Within MACE-MPA-0 (machine-learned potential), cubic perovskite CaSnO3 [Pm-3m] is found to have a volume of 13.5 Å³ per atom. Experimentally, CaSnO3 (Pm-3m) has a volume of 10.97 Å³/atom (diffraction). Within GGA-PBE, the barium copper indium hydride BaCuInH₆ [F4̄3m] is found to have a volume of 13.2 Å³ per atom. the cobalt nickel silicide CoNiSi₄ [P4/mmm] was studied in DFT-LDA, where its volume equals 12.3 Å³ per atom. ordered Zr₀.₅Ti₀.₅S₂ [P2₁/m] was studied in GGA-PBEsol, where its volume equals 18.3 Å³ per atom. Within optB88-vdW, the niobium tungsten sulfide NbWS₄ [P1] is found to have a volume of 18.8 Å³ per atom. Within GGA-PBEsol, the palladium platinum germanide PdPtGe₂ [Pmn2₁] is found to have a volume of 16.0 Å³ per atom. the barium lanthanum niobium oxide Ba₂LaNbO₆ [C2/m] was studied in GGA-PBEsol, where its volume equals 15.9 Å³ per atom. Measurements on Ba2LaNbO6 (C2/m) find a volume of 16.10 Å³/atom (diffraction). Within GGA-PBE, InGaSbP [R3m] is found to have a volume of 28.4 Å³ per atom. Within PET-OMAD-S (machine-learned potential), the hafnium tantalum silicide HfTa₂Si₆ [C222] is found to have a volume of 14.8 Å³ per atom. intermetallic AuAg [P6̄m2] was studied in SevenNet-0 (machine-learned potential), where its volume equals 18.1 Å³ per atom. KYCdN2 [P-4m2] was studied in MACE-MPA-0 (machine-learned potential), where its volume equals 23.4 Å³ per atom. Ag6NbVO8 [C2] was studied in PW91, where its volume equals 15.6 Å³ per atom. Ge₅C₃ [P4̄3m] was studied in MACE-MPA-0 (machine-learned potential), where its volume equals 14.6 Å³ per atom. Li2Mg [I4/mmm] was studied in vdW-DF-C09, where its volume equals 20.2 Å³ per atom. Within GGA-PBE, Li3LaCS [P3m1] is found to have a volume of 14.9 Å³ per atom. Bi2Se2S [P2/m] was studied in PBE+D3(BJ), where its volume equals 27.4 Å³ per atom.